When zinc gallate spinel is calculated with B3LYP, the calculated band gap is 4.49 eV. We ran G0W0 from PBE on Ba5In4Te4S7 in Imm2, no. 44 (r2SCAN+rVV10 optimized structure) and found that its calculated lowest direct bandgap is 2.24 eV. In the lab, it shows a band gap of 2.13 eV (optical absorption edge). We ran PBE0 on Rb3Sb2Br9 in P-3m1 (on the r2SCAN+rVV10 structure) and found that its calculated band gap is 2.96 eV. Experimentally, it has an optical gap of 2.48 eV. We ran PBE+D3 on Cs2CuNbSe4 in Fddd, no. 70 and found that its unit cell dimension a is 5.759 Å, its b is 14.476 Å and its lattice parameter c is 25.153 Å. Measurements on Cs2CuNbSe4 (Fddd) find a = 5.804, b = 14.486, c = 25.418 Å (293 K, diffraction, on the paper's own axes). When NaSmP2S6 in P21/c, no. 14 is calculated with vdW-DF3-opt2, the volume is 21.5 Å³ per atom. Measurements on it find a volume of 21.80 Å³/atom (diffraction). When pyrochlore lanthanum hafnate in Fd-3m, no. 227 is calculated with RPBE, the volume is 14.8 Å³ per atom. We ran BEEF-vdW on cubic barium fluoride and found that its single-crystal elastic constant C33 is 81.7 GPa, its single-crystal elastic constant C44 is 21.6 GPa and its single-crystal elastic constant C66 is 21.6 GPa. Experimentally, it has a C44 of 25.35 GPa (cubic, single crystal, 298 K). We ran r2SCAN+D3 on Ba4Ru3O10 in Cmce, no. 64 and found that its Ru spin moment is 1.07 Bohr magnetons. In experiments on it, the ordered moment is 1 μB (for Ru, neutron powder diffraction). When double perovskite Ba2EuSbO6 is calculated with PBE, the E_form is -2.46 eV atom⁻¹. We ran r2SCAN+rVV10 on spinel iron chromite and found that its bulk modulus K is 200 GPa. Experimentally, it has a bulk modulus of 203.7 GPa (298 K, adiabatic). When cubic sodium molybdate is calculated with PET-MAD (a learned potential that was trained on r2SCAN), at its own relaxed structure and not DFT's, the E_form is -2.23 eV atom⁻¹. As measured, it has a formation enthalpy of -364 kcal/mol (298 K). We ran HSE06 on ThOTe in P4/nmm (remark: it relaxed far from the starting structure) and found that its unit cell dimension a is 4.017 Å and its lattice parameter c is 8.938 Å. As measured, ThOTe (P4/nmm) has a = 4.11, c = 7.52 Å. We ran optB88-vdW on Ba2B6O9(OH)4 in P21, no. 4 and found that its unit cell dimension a is 6.838 Å, its b is 8.745 Å, its lattice parameter c is 8.462 Å and its interaxial angle β is 100.69 degrees. We ran revPBE+D3 on ErAu2 in I4/mmm, no. 139 and found that its volume is 19.7 Å³ per atom. Experiment gives ErAu2 (I4/mmm) a volume of 19.94 Å³/atom (diffraction). We ran RPBE on strontium azide in Fddd, no. 70 and found that its unit cell dimension a is 6.253 Å, its b is 11.849 Å and its lattice parameter c is 12.629 Å. In experiments on it, a = 6.12, b = 11.546, c = 11.826 Å (single crystal, single-crystal X-ray diffraction, on the paper's own axes). When PbTaSe2 in P-6m2 is calculated with BEEF-vdW, the longitudinal sound velocity is 3.12 km/s, the transverse speed of sound is 1.58 km/s and the Debye characteristic temperature is 165 K. As measured, it has a Debye temperature of 161 K (from the low-temperature heat capacity, on a single crystal). When monoclinic zinc diarsenide (structure relaxed at the r²SCAN level) is calculated with an optimally tuned hybrid with spin-orbit coupling, the calculated lowest direct bandgap is 0.95 eV. Measurements on ZnAs2 (P21/c) find a band gap of 1.05 eV (monoclinic, exciton optical spectroscopy). When chalcopyrite CuInS2 in I-42d is calculated with SCAN (remark: without LO-TO splitting), the highest optical phonon frequency at Γ is 321 cm^-1. Measurements on it find a highest zone-centre phonon of 328 cm⁻¹ (infrared spectroscopy). We ran PBE0 on erbium monosilicide in Cmcm, no. 63 and found that its unit cell dimension a is 4.221 Å, its b is 10.404 Å and its lattice parameter c is 3.774 Å. Experimentally, it has a = 4.195, b = 10.353, c = 3.779 Å (diffraction, on the paper's own axes). When MgCu2-type GdAl2 is calculated with LDA, the E_form is -0.55 eV atom⁻¹. When Co2TiSi in Fm-3m is calculated with HSEsol, the E_form is -0.76 eV atom⁻¹. Experimentally, Co2TiSi (Fm-3m) has a formation enthalpy of -245.6 kJ/mol (powder, 298 K, high-temperature direct synthesis calorimetry). We ran PBEsol, Reuss's bound, as under hydrostatic pressure on YBCO-124 (Ba2YCu4O8) and found that its bulk modulus K is 115 GPa. When it is measured, the bulk modulus is 106 GPa (Birch equation fit to low-pressure data, with B'=39, neutron diffraction under pressure). When potassium lutetium tungstate in C2/c, no. 15 is calculated with vdW-DF-cx (remark: without LO-TO splitting), the highest optical phonon frequency at Γ is 919 cm^-1. We ran HSE06 on In6S7 in P21/m (on the r2SCAN structure) and found that its calculated band gap is 0.81 eV. In experiments on it, the band gap is 0.93 eV (optical band-edge spectroscopy). We ran G0W0 from HSE06 on barium hexaboride in Pm-3m, no. 221 (HSE06-optimized structure) and found that its calculated band gap is 0.75 eV. When strontium yttrium niobate in P21/c, no. 14 is calculated with PBE+D3, the volume is 14.1 Å³ per atom. Measurements on Sr2YNbO6 (P21/c) find a volume of 14.05 Å³/atom (293 K, diffraction). When alpha-tin in Fd-3m, no. 227 is calculated with r2SCAN, the unit cell dimension a is 6.566 Å. Experiment gives Sn (Fd-3m) a = 6.46 Å (diamond, gray tin). We ran CAM-B3LYP on K3NaSn3Se8 in P4/nbm, no. 125 (r2SCAN+rVV10 optimized structure) and found that its calculated band gap is 4.98 eV. In experiments on K3NaSn3Se8 (tetragonal), the band gap is 2.2 eV. When cubic Laves phase NbCr2 is calculated with AM05, the volume is 13.5 Å³ per atom. When it is measured, the volume is 14.13 Å³/atom (diffraction). When hedenbergite (CaFeSi2O6) is calculated with revTPSS, the calculated band gap is 0.50 eV. We ran BLYP on potassium metavanadate in Pbcm, no. 57 (remark: of the electrons alone, at long wavelengths) and found that its refractive index is 1.76 and its birefringence is 0.167. Experiment gives it a refractive index of 1.842 (at 589 nm, middle principal value) and a size of the birefringence of 0.142. When fluorapatite (calcium fluoride phosphate) is calculated with PBEsol, the E_form is -3.08 eV atom⁻¹. As measured, it has a formation enthalpy of -13744 kJ/mol for Ca10(PO4)6F2, or -3.3916 eV/atom (fluoroapatite, single crystal, 298 K).